{"formula": "BInNSb", "sg": "P3m1", "xc": "rev-vdW-DF2", "atomic volume [A^3/atom]": 16.8}
{"formula": "AlCsO4Si", "sg": "P1", "xc": "DFT (PBEsol)", "atomic volume [A^3/atom]": 16.3, "experiment": "AlCsO4Si (Pna21): volume 16.22 Å³/atom (diffraction)"}
{"formula": "CdGeO3", "sg": "R-3c", "case": "biaxial ε∥ = +1%, (0001) plane", "xc": "MACE-MPA-0 (machine-learned potential)", "atomic volume [A^3/atom]": 10.9, "experiment": "unstrained CdGeO3 (C2/c): volume 13.41 Å³/atom (diffraction)"}
{"formula": "Cd8GdPd2Tb", "sg": "Cmmm", "xc": "PBE+U", "atomic volume [A^3/atom]": 22.6}
{"formula": "AlAs2B2P", "sg": "P3m1", "xc": "DFT (r2SCAN)", "atomic volume [A^3/atom]": 15.9}
{"formula": "L10 FeNi", "case": "biaxial ε∥ = +1.2%, (001) plane", "xc": "MACE-MPA-0 (machine-learned potential)", "atomic volume [A^3/atom]": 11.5, "experiment": "unstrained FeNi (P4/mmm): volume 11.49 Å³/atom (diffraction)"}
{"formula": "ordered Zn0.5Hg0.5S", "sg": "P-4m2", "xc": "DFT (PBEsol)", "atomic volume [A^3/atom]": 22.1}
{"formula": "CoFe2Mn", "sg": "R3m", "xc": "DFT (PBE)", "remark": "doubtful", "atomic volume [A^3/atom]": 10.9}